DFT results

According to DFT-PBE, a (10-10)-cut slab of gallium monoarsenide (t ≈ 10 Å, outermost As atoms replaced with P) has an EA of 3.96 eV.
According to revPBE+D3(BJ), the (010) surface of LiSbSe2 (P21/m) (8.6 Å film) has a calculated band gap of 0.55 eV.
According to revPBE, Hf2ZrSnO8 (#121) has a calculated band gap of 3.57 eV.
According to DFT (LDA), a neutral Se antisite on the W site (next to 6 Se) in WSeTe (#187) (24 atoms per supercell) has a calculated maximum bandgap in the neighbourhood of the Fermi energy of 0.219 eV and a calculated E_LUMO − E_HOMO of 0.000 eV.
According to DFT-PBEsol, a substitutional C impurity at the N site (site 4 of 4) in Hf5Zr2N7 (#166) (4.76% C doping) has a near-Fermi-level density of states (DOS, window half-width ≈ 0.4 eV) of 0.297 states/eV per atom.
According to DFT-r2SCAN, a (110)-oriented surface of RuCoPtNi (#99) (7.4 Å slab) has a magnetization M of 0.80 μB per atom.
According to DFT-PBEsol, a (001)-oriented surface of TiAu4 (#87) (7.9 Å slab) has a ⟨dNN⟩ of 2.728 Å, a vertical distance between the film's topmost and bottommost nuclei of 5.941 Å and a shortest interatomic contact of 2.688 Å.
At the DFT-PBEsol level, a (0001)-oriented surface of FeCo2 (#164) (6.1 Å slab) shows a workfunction of 5.04 eV.
At the DFT-PBEsol level, a (11-20)-oriented surface of ZnGePAs (#160) (3.9 Å slab) shows an EA of 4.37 eV.
According to DFT-PBE, a (100)-oriented surface of rutile molybdenum(IV) oxide (#136) (4.6 Å slab) (remark: doubtful: it includes the strain energy of another functional's geometry) has a γ_surf of 1.25 J m⁻².
According to DFT-PBE, a neutral Co monovacancy in hexagonal barium cobaltate (30 atoms per supercell, pure elements as reference) (remark: doubtful: it includes the strain energy of another functional's geometry) has a formation energy of 4.42 eV.
At the DFT-PBEsol level, the (0001) surface of InC (P63/mmc) (10.0 Å film) shows a near-Fermi-level density of states (DOS, window half-width ≈ 0.2 eV) of 0.476 states/eV per atom.
At the PET-OMat-S (machine-learned potential) level, Mn2HgS3 (#44) (remark: without LO-TO splitting) shows a highest-frequency Γ mode without LO–TO splitting of 287 cm⁻¹.
At the DFT (LDA) level, Si3C (R-3m) shows a near-Fermi-level density of states (DOS, window half-width ≈ 0.4 eV) of 0.189 states/eV per atom.
According to DFT-PBEsol, a neutral Zn monovacancy (site 2 of 2) in CdZn2O3 (#186) (36 atoms per supercell, pure elements as reference) has a formation energy of 5.27 eV.
At the MACE-MPA-0 (machine-learned potential) level, W2Ag (#69) shows a lowest zone-center optical phonon frequency (negative if imaginary) of 33.80 cm⁻¹.
According to DFT-PBEsol, Ge3Si (#115) has a calculated E_LUMO − E_HOMO of 0.092 eV.
According to DFT-PBE, a (001)-oriented surface of magnesium titanium trioxide (#12) (17.8 Å slab) has a γ_surf of 0.73 J m⁻².
At the DFT-PBE level, the (100) surface of Pt5PdSi3 (C2) (6.1 Å film) shows a ⟨dNN⟩ of 2.440 Å, a vertical distance between the film's topmost and bottommost nuclei of 4.078 Å and a shortest interatomic contact of 2.418 Å.
At the DFT-r2SCAN level, a substitutional Pb impurity at the Ag site (site 5 of 5) in Ag5HgSn2 (#6) (5% Pb doping) shows a near-Fermi-level density of states (DOS, window half-width ≈ 0.4 eV) of 0.293 states/eV per atom.
At the LAK level, a two-dimensional structure of alpha-tin(II) selenide (4 ML) shows a calculated minimum direct band gap of 1.372 eV. In the lab, bulk SnSe (Pnma) shows a smallest direct gap of 1.3 eV (bulk).
At the SCAN level, a (001)-cut slab of Co2GaAs (thickness t ≈ 9 Å (ordered-cell indices)) (remark: doubtful) shows a workfunction of 4.55 eV.
According to GLLB-SC, a two-dimensional structure of Ge2SSe (#26) (3 ML) has a calculated minimum direct band gap of 1.820 eV. In experiments on bulk Ge2SSe (alloy, Pnma), the smallest direct gap is 1.38 eV (polarised absorption and photoreflectance).
At the DFT-r2SCAN level, indium monoiodide (#63) shows a unit cell dimension a of 4.880 Å, a unit cell dimension b of 12.89 Å, a c of 4.817 Å, a mass density of 5.300 g/cm^3, a ⟨dNN⟩ of 3.223 Å and a shortest interatomic contact of 3.223 Å. Experiment gives it a = 4.763, b = 12.781, c = 4.909 Å (diffraction, on the paper's own axes) and a density of 5.3 g/cm³.